Computed values

Q: What does SevenNet-0 (machine-learned potential) give for Sr2SnF8 in C2/m (remark: without LO-TO splitting)?
A: The highest-frequency Γ mode without LO–TO splitting is 570 1/cm.

Task: estimate the DFT-PBEsol result for tetragonal Y2Sc2O (yttrium scandium oxide) in P4/mmm, no. 123 (remark: without LO-TO splitting).
Answer: highest-frequency Γ mode without LO–TO splitting 428 1/cm

Q: What does DFT (r2SCAN) give for WPt3In2 in P4/mmm (remark: without LO-TO splitting)?
A: The highest-frequency Γ mode without LO–TO splitting is 155 1/cm.

Q: What does PET-MAD-S 1.6 (machine-learned potential) give for monoclinic Pb3GeSSe3 in Cm, no. 8 (remark: without LO-TO splitting)?
A: The highest-frequency Γ mode without LO–TO splitting is 197 1/cm.

Q: What does DFT (r2SCAN) give for Pt2Mo-type Ni2V (-2.4% biaxial strain in the (001) plane, other dimensions held) (remark: without LO-TO splitting)?
A: The highest-frequency Γ mode without LO–TO splitting is 310 1/cm.

Task: estimate the PET-OMAD-S (machine-learned potential) result for MgHg3S2Te2 in Amm2 (remark: without LO-TO splitting).
Answer: highest-frequency Γ mode without LO–TO splitting 304 1/cm

Task: estimate the DFT (r2SCAN) result for CaNb2O6 in C2/m (-0.5% biaxial strain in the (001) plane) (remark: without LO-TO splitting).
Answer: highest-frequency Γ mode without LO–TO splitting 863 1/cm
In experiments on unstrained CaNb2O6 (Pbcn), the highest zone-centre phonon is 904 cm⁻¹ (powder, FT-Raman at room temperature).

Q: What does MACE-MPA-0 (machine-learned potential) give for Ti4InGa in C2/m (remark: without LO-TO splitting)?
A: The highest-frequency Γ mode without LO–TO splitting is 249 1/cm.

Q: What does PET-OMAD-S (machine-learned potential) give for rhombohedral CdHg2ZnTe4 (cadmium mercury zinc telluride) in R3m, no. 160 (remark: without LO-TO splitting)?
A: The highest-frequency Γ mode without LO–TO splitting is 180 1/cm.

Q: What does hybrid DFT (HSE06) give for chalcopyrite AgGaSe2 in I-42d (+2.4% uniaxial strain along [110], other dimensions held) (remark: without LO-TO splitting)?
A: The highest-frequency Γ mode without LO–TO splitting is 236 1/cm.
In the lab, unstrained AgGaSe2 (I-42d) shows a highest zone-centre phonon of 252.1 cm⁻¹ (polarised infrared spectroscopy).

Task: estimate the SevenNet-0 (machine-learned potential) result for tetragonal Ba2ScTaO6 (barium scandium tantalum oxide) in P4/mmm, no. 123 (remark: without LO-TO splitting).
Answer: highest-frequency Γ mode without LO–TO splitting 742 1/cm

Task: estimate the DFT (r2SCAN) result for RbTaF6 in Fm-3m (-1% uniaxial strain along [001]) (remark: without LO-TO splitting).
Answer: highest-frequency Γ mode without LO–TO splitting 694 1/cm

Q: What does PBEsol+SOC give for SbRh3 in Pm-3m (+2.4% biaxial strain in the (001) plane) (remark: without LO-TO splitting)?
A: The highest-frequency Γ mode without LO–TO splitting is 228 1/cm.

Q: What does DFT-PBEsol give for trigonal Al2Ga3BAs6 in P3m1, no. 156 (-0.8% biaxial strain in the (0001) plane) (remark: without LO-TO splitting)?
A: The highest-frequency Γ mode without LO–TO splitting is 621 1/cm.

Task: estimate the hybrid DFT (HSE06) result for rhombohedral TlBiS2 (thallium bismuth sulfide) in R3m, no. 160 (remark: without LO-TO splitting).
Answer: highest-frequency Γ mode without LO–TO splitting 250 1/cm

Task: estimate the DFT-PBEsol result for rhombohedral Mg4S2SeTe in R3m, no. 160 (remark: without LO-TO splitting).
Answer: highest-frequency Γ mode without LO–TO splitting 374 1/cm

Q: What does PET-OMat-S+D3(BJ) (machine-learned potential) give for trigonal Te4As3PI4 in P3m1, no. 156 (+2.4% uniaxial strain along [1-100]) (remark: without LO-TO splitting)?
A: The highest-frequency Γ mode without LO–TO splitting is 258 1/cm.

Q: What does HISS give for cubic MgScAgNi intermetallic in F-43m, no. 216 (remark: without LO-TO splitting)?
A: The highest-frequency Γ mode without LO–TO splitting is 267 1/cm.

Task: estimate the DFT-PBEsol result for LiCd2AlS4 in I-42m (remark: without LO-TO splitting).
Answer: highest-frequency Γ mode without LO–TO splitting 430 1/cm

Task: estimate the DFT (r2SCAN) result for La2S2Se in Immm (remark: without LO-TO splitting).
Answer: highest-frequency Γ mode without LO–TO splitting 263 1/cm

Q: What does DFT (r2SCAN) give for orthorhombic Ta2O5 (tantalum oxide) in Cmmm, no. 65 (remark: without LO-TO splitting)?
A: The highest-frequency Γ mode without LO–TO splitting is 859 1/cm.

Task: estimate the PET-OMAD-S (machine-learned potential) result for chalcopyrite AgAlS2 in I-42d (-1.2% biaxial strain in the (001) plane) (remark: without LO-TO splitting).
Answer: highest-frequency Γ mode without LO–TO splitting 439 1/cm

Q: What does hybrid DFT (HSE06) give for tetragonal Y3Ru2Au intermetallic in P4/mmm, no. 123 (+1.5% uniaxial strain along [100]) (remark: without LO-TO splitting)?
A: The highest-frequency Γ mode without LO–TO splitting is 215 1/cm.

Q: What does PET-OMAD-S (machine-learned potential) give for Al3N2Sb in P3m1 (on the lattice of Al3N2As) (remark: without LO-TO splitting)?
A: The highest-frequency Γ mode without LO–TO splitting is 765 1/cm.

Q: What does DFT-PBEsol give for tetragonal GaAgS2 (-4.5% biaxial strain in the (001) plane) (remark: without LO-TO splitting)?
A: The highest-frequency Γ mode without LO–TO splitting is 367 1/cm.
Experimentally, unstrained GaAgS2 (I-42d) has a highest zone-centre phonon of 368.3 cm⁻¹ (E(TO) mode).

Q: What does MACE-MPA-0 (machine-learned potential) give for rhombohedral TaW4 intermetallic in R-3m, no. 166 (remark: without LO-TO splitting)?
A: The highest-frequency Γ mode without LO–TO splitting is 194 1/cm.

Q: What does PET-MAD-S 1.6+D3(BJ) (machine-learned potential) give for HHgCl3 in P-1 (at 1.5 GPa) (remark: without LO-TO splitting)?
A: The highest-frequency Γ mode without LO–TO splitting is 2596 1/cm.

Task: estimate the HSE03 result for HfPdCuIn in F-43m (+1.5% biaxial strain in the (110) plane) (remark: without LO-TO splitting).
Answer: highest-frequency Γ mode without LO–TO splitting 160 1/cm

Q: What does PET-MAD-S 1.6 (machine-learned potential) give for trigonal InGaAsSb in P3m1, no. 156 (+1.5% biaxial strain in the (11-20) plane, other dimensions held) (remark: without LO-TO splitting)?
A: The highest-frequency Γ mode without LO–TO splitting is 252 1/cm.

Q: What does hybrid DFT (HSE06) give for hexagonal Ti2RhPtSi2 (titanium rhodium platinum silicide) in P-6m2, no. 187 (remark: without LO-TO splitting)?
A: The highest-frequency Γ mode without LO–TO splitting is 353 1/cm.

Q: What does DFT-PBEsol give for Cd5S2Te3 in I-4m2 (remark: without LO-TO splitting)?
A: The highest-frequency Γ mode without LO–TO splitting is 257 1/cm.

Q: What does DFT (r2SCAN) give for tetragonal V2Sn intermetallic in I4/mmm, no. 139 (remark: without LO-TO splitting)?
A: The highest-frequency Γ mode without LO–TO splitting is 265 1/cm.